Simulation summary

## cubic hafnium oxide (Fm-3m)
GGA-PBE results
average volume per atom: 10.8 Å³/atom
experimental value: volume 11.15 Å³/atom (diffraction)

## CaGa2 (P63/mmc)
r²SCAN results
average volume per atom: 21.0 Å³/atom

## La2ScCoO6 (P4/mmm), 3 GPa
GGA-PBEsol results
density of electronic states g(E) within roughly 0.2 eV on either side of the Fermi level: 0.376 states/eV per atom
degree of spin polarisation around EF: -81.87 %
largest local spin magnetic moment μ_spin: 1.103 μB

## Al4Se3S (P3m1), -0.5% uniaxial strain along [11-20]
HSE06 results
calculated smallest valence-to-conduction band gap at the same k-point: 3.152 eV